Calculated properties

When Mg₂VO₃ [P-3m1, trigonal] (temperature: 300, mass of: Mg, mass: 50.9) is calculated with Boltzmann equation in r2SCAN, with Mg's mass set to 50.9 (remark: without scattering by spins), the b-axis lattice thermal conductivity at 300 K (BTE, r2SCAN) with the atomic mass of one element changed is 20.78 W/(m K) and the κ_ph ∥ c (300 K, phonon BTE, DFT-r2SCAN, modified mass for one element) is 25.04 W/(m K). We ran r2SCAN on LaPd2Si [Cmcm] and found that its crystal density is 7.85 g cm⁻³, its energy relative to competing phases is -9 meV atom⁻¹ and its density of states at the Fermi energy is 0.54 per eV per atom. When Sc4Sb3Se [Cmmm] is calculated with r2SCAN, the compression modulus is 73 GPa. We ran r2SCAN+rVV10 on Sb₂OSeS [C2/m, monoclinic] and found that its shear modulus G is 20 GPa and its elastic modulus is 49 GPa. When CaCu₃O₄ [Pm-3n, cubic] is calculated with Boltzmann equation in r2SCAN+U (remark: without scattering by spins), the lattice thermal conductivity anisotropy κ_max/κ_min at 300 K (r2SCAN+U, BTE) is 1.00, the lowest directional κ_L at 300 K (r2SCAN+U, phonon BTE) is 17.40 W/(m K) and the average lattice thermal conductivity at 300 K (r2SCAN+U) is 17.4 W/(m K). We ran r2SCAN+rVV10 on the (013) face of Er₂ZnGe₄ [Amm2, orthorhombic] and found that its γ_surf is 1.01 J/m². When SrNi₃Ga₂ [Cmmm, orthorhombic] (spin-orbit: if heavy) is calculated with r2SCAN, the phonon-limited resistivity at 300 K along the most conductive direction (r2SCAN, with any spin-orbit correction) is 17.72 μΩ cm, the resistivity anisotropy ρ_max/ρ_min (r2SCAN, with any spin-orbit correction) is 1.47, the electrical resistivity due to phonon scattering at 77 K in the Ziman approximation, using r2SCAN with any correction for spin-orbit interaction is 3.88 μΩ cm, the (1/ρ)(dρ/dT) of the phonon-limited resistivity at 300 K in r2SCAN with any SOC correction is 0.355 % per K, the electron transport relaxation time τ_tr at 300 K (Drude model, r2SCAN, incl. any SOC correction) is 9.3 fs and the unscreened free-carrier plasma energy (r2SCAN meta-GGA, any SOC correction included) is 4.85 eV. When Co₂Al₂Ge [P-3m1, trigonal] is calculated with r2SCAN, the electrical resistivity of a square nanowire 8 nm wide at 300 K (r2SCAN, with any SOC correction) is 19.0 μΩ cm, the electron transport relaxation time τ_tr at 300 K (Drude model, r2SCAN, incl. any SOC correction) is 18.3 fs, the electrical resistivity due to phonon scattering at 77 K in the Ziman approximation, using r2SCAN with any correction for spin-orbit interaction is 1.23 μΩ cm, the unscreened free-carrier plasma energy (r2SCAN meta-GGA, any SOC correction included) is 4.84 eV, the (1/ρ)(dρ/dT) of the phonon-limited resistivity at 300 K in r2SCAN with any SOC correction is 0.389 % per K and the ratio of the resistivity along the least conductive direction to that along the most conductive is 1.71. When CdAlSbTe [R3m, rhombohedral] is calculated with strained cells' levels (r2SCAN, without spin-orbit coupling), the valence-band deformation potential is 2.3 eV. When ordered Ga₀.₅Al₀.₅Sb [R3m, rhombohedral] is calculated with r2SCAN, the high-frequency dielectric constant ε_∞ (r2SCAN) is 12.50. When the (102) face of CsCd₄P₃ [P4/mmm, tetragonal] is calculated with r2SCAN+rVV10, the γ_surf is 0.48 J/m². When Mn₂V₃O₈ [C2/m, monoclinic] is calculated with r2SCAN+U with the gap of HSE06, with independent particles, the film k at 248 nm is 0.77 and the optical constant n of the film at a wavelength of 248 nm is 2.46. When CaBi₂Te₄ [R-3m, rhombohedral] is calculated with r2SCAN+rVV10, the frequency of the lowest-lying optical mode is 27 1/cm and the highest zone-centre vibrational frequency including the LO shift is 221 1/cm. When MgBe2Se3 [Cmc21] (temperature: 300) is calculated with Boltzmann equation in r2SCAN, the isotropic average of the lattice thermal conductivity tensor at 300 K (Boltzmann transport, r2SCAN meta-GGA) is 20.16 W/(m K), the lowest principal lattice thermal conductivity at 300 K from the phonon Boltzmann equation with r2SCAN force constants is 18.37 W/(m K), the max/min LTC anisotropy at 300 K (DFT-r2SCAN + BTE) is 1.15, the mode-averaged phonon linewidth normalized by frequency at 300 K with the r2SCAN meta-GGA is 0.6 % and the r2SCAN coherence fraction κ_C/(κ_P + κ_C) at 300 K is 0.62 %. When La₂Pd₄Si₃P [P4mm, tetragonal] is calculated with r2SCAN, the ΔH_f is -1.01 eV per atom. We ran r2SCAN on Li₈GeO₆ [P6₃cm, hexagonal] and found that its magnetization M is 0.00 Bohr magnetons per atom. We ran Eliashberg theory (on r2SCAN's linear response, with PBEsol's spin-orbit correction) on Ta₄W₃Ru [Pmmm, orthorhombic] and found that its r2SCAN electronic specific heat coefficient γ, including any spin-orbit correction is 9.50 mJ/(mol K²), its anisotropic Eliashberg T_c (r2SCAN, with any spin-orbit correction) is 0.0 K, its λ is 0.223, its T_c from the isotropic Eliashberg equations using r2SCAN with any SOC correction applied is 0.0 K, its product λ⟨ω²⟩ of EPC constant and mean square phonon frequency in r2SCAN, with any SOC correction is 85 meV² and its logarithmic average phonon frequency ω_log is 17.9 meV. We ran Boltzmann equation in r2SCAN+U on MnWO₄ [P2/c, monoclinic] (remark: without scattering by spins) and found that its κ_lat anisotropy (most conductive over least conductive direction) at T = 300 K calculated with r2SCAN+U is 2.13, its lattice thermal conductivity along the least conductive direction at 300 K (r2SCAN+U) is 3.61 W/(m K) and its Tr(κ_ph)/3 at 300 K from the phonon Boltzmann equation at the r2SCAN+U level is 5.44 W/(m K). We ran strained cells' levels (r2SCAN, without spin-orbit coupling) on BiGaO3 [Pcca] and found that its electron DP constant is 1.4 eV. When Y₃AlN [Pm-3m, cubic] is calculated with r2SCAN, the ΔH_f is -1.06 eV per atom. We ran r2SCANh on Pb₂ZrTiO₆ [P4mm, tetragonal] and found that its electronic dielectric constant is 5.47, its wavenumber of the lowest optical phonon at the Γ point is 44 1/cm and its highest zone-centre vibrational frequency including the LO shift is 827 1/cm. In experiments on PbZr0.5Ti0.5O3 (perovskite, P4mm), the electronic permittivity is 5.64 (film, spectroscopic ellipsometry). When MgV4S8 [F-43m] is calculated with time-dependent LDA, the main EELS peak energy (TDDFT) is 21.5 eV. When the (101) face of Hg₂CdTe₃ [Cc, monoclinic] is calculated with r2SCAN+rVV10, the γ_surf is 0.30 J/m². We ran HSE06 on CsPrCdTe₃ [Cmcm, orthorhombic] (remark: 4f levels left out) and found that its computed bandgap energy is 2.14 eV. We ran r2SCAN+rVV10 on the (10-13) face of SrGaGe [P6₃/mmc, hexagonal] and found that its E_vac − E_F is 3.47 eV. When Pd₅Pt₅Cu₂ [C2/m, monoclinic] is calculated with r2SCAN, the shear modulus G is 65 GPa and the elastic modulus is 177 GPa. When Tl2Cr3Te6 [C2/m] is calculated with r2SCAN (remark: the magnetic order is undecided), the magnetization M is 0.77 Bohr magnetons per atom. We ran r2SCAN, for the best-conducting or the mean polarisation on Pr3Pt3Sb4 [I-43d] (remark: above a zero of ε1 at 1.18 eV that is too damped to count) and found that its ħω_p of the lowest plasmon (most conductive polarisation or polarisation average) is 14.07 eV. When MgNi₂F₆ [P4₂/mnm, tetragonal] is calculated with r2SCAN+U, the magnetization M is 0.00 Bohr magnetons per atom. We ran r2SCAN on VW₂MnB₄ [Pmm2, orthorhombic] and found that its compression modulus is 301 GPa. We ran HSEsol on Mg₂Cd₂TeS₃ [C2, monoclinic] and found that its electronic dielectric constant is 4.90, its wavenumber of the lowest optical phonon at the Γ point is 59 1/cm and its highest zone-centre vibrational frequency including the LO shift is 387 1/cm. When Cu₂GaAlSe₄ [I-4, tetragonal] is calculated with r2SCAN, the lattice thermal conductivity along the most conductive direction at 300 K (BTE, r2SCAN) is 6.85 W/(m K).